* In2Ga2AlAs5 (Imm2, orthorhombic): PET-OMAD-S+D3(BJ) (machine-learned potential) G_Hill 30.61 GPa, Young's modulus (Voigt–Reuss–Hill average) 79.32 GPa, Poisson's ratio νH in the Hill approximation 0.295, empirical Vickers hardness estimate 4.623 GPa, longitudinal wave velocity of the polycrystalline aggregate 4.455 km s⁻¹, transverse sound velocity vt of the polycrystalline aggregate 2.400 km s⁻¹
* SrCa2Ga (P4/mmm, tetragonal): HSE12s (remark: without LO-TO splitting) top zone-centre optical mode 165 1/cm
* Ba3SrHf2Se4S4 (P1, triclinic): WC atomic volume 30.9 Å3/atom
* CdGePSb (I212121, orthorhombic): PBEsol formation energy per atom 0.03 eV per atom
* Ag3Ga (Pm-3m, cubic), (111) plane strained biaxially by +1.6%: rSCAN average DOS within approximately ±0.2 eV of the Fermi level 0.307 states/eV per atom, average Fermi velocity 11.69 10⁵ m/s
* Zr4RhCu (Cmmm), on the lattice of Ti4RhCu: PBEsol (remark: without LO-TO splitting) top zone-centre optical mode 318 1/cm
* RhPt2Sn (P4/mmm, tetragonal), -2.4% strain applied along the [110] axis: r2SCAN+SOC atomic volume 15.7 Å3/atom
* V5Cu (Cmmm): PET-OMat-S (machine-learned potential) (remark: without LO-TO splitting) top zone-centre optical mode 277 1/cm
* PdCuSbO (P4/nmm): r2SCAN formation energy per atom -0.35 eV per atom
* HfIrPtNi (Pmmm, orthorhombic), in the unit cell of TiIrPtNi: HSE06 average DOS within approximately ±0.2 eV of the Fermi level 0.176 states/eV per atom, spin polarization around the Fermi energy -50.37 %, maximum site-projected spin moment 0.740 μB
* BGa3P3Sb (P3m1, trigonal): PBEsol lowest zone-center optical phonon frequency (negative if imaginary) 42.69 1/cm
* Ga4Al4TeSe7 (P3m1): HSE06+D3(BJ) C13 12.37 GPa, C33 46.43 GPa, C44 12.41 GPa, Poisson's ratio νH in the Hill approximation 0.242
* LuNbGe4 (Amm2, orthorhombic), in the unit cell of LuHfGe4: PET-OMAD-S (machine-learned potential) lowest zone-center optical phonon frequency (negative if imaginary) 75.16 1/cm
* NaSiH (P21/m, monoclinic): MACE-MPA-0 (machine-learned potential) formation energy per atom -0.08 eV per atom
* MgSe (Cm, monoclinic): PBEsol static relative permittivity 7.3
* ZnSnSbBi (R3m, rhombohedral): r2SCAN average DOS within approximately ±0.2 eV of the Fermi level 0.162 states/eV per atom, average Fermi velocity 5.484 10⁵ m/s
* CuInTe2 (R3m, rhombohedral): r2SCAN atomic volume 30.3 Å3/atom [lab value: CuInTe2 (I-42d): volume = 29.33 Å³/atom (diffraction)]
* Sc6Ga2N (Fm-3m, cubic): PET-OMat-S (machine-learned potential) lowest zone-center optical phonon frequency (negative if imaginary) 77.09 1/cm
* rock salt ScP (Fm-3m, cubic): r2SCAN atomic volume 18.8 Å3/atom [lab value: volume = 18.74 Å³/atom (diffraction)]
* Cd3Hg3Se2Te4 (Cm, monoclinic), +1.2% strain applied along the [010] axis: Stillinger-Weber (force field) (remark: without LO-TO splitting) top zone-centre optical mode 234 1/cm
* TiWAl (P63/mmc, hexagonal): MS2 atomic volume 15.4 Å3/atom
* Cu2ZnSiS4 (Pc): r2SCAN distance from zinc to the closest atom in its first coordination shell 2.318 angstrom, longest Zn–X distance (X = first-shell neighbor) 2.342 angstrom
* LaFe2P2 (I4/mmm, tetragonal), under 6 GPa: r2SCAN lattice parameter a 3.764 angstrom, c-axis length 10.68 angstrom, density 6.862 g/cm³, average distance from each atom to its closest neighbor 2.353 angstrom, mean distance between the iron site and the 4 closest atoms 2.165 angstrom [lab value: LaFe2P2 (I4/mmm) at ambient pressure: a = 3.838, c = 11.006 Å (295 K)]
* IrSnTe (P21/c, monoclinic): HSE06 computed bandgap energy 0.40 eV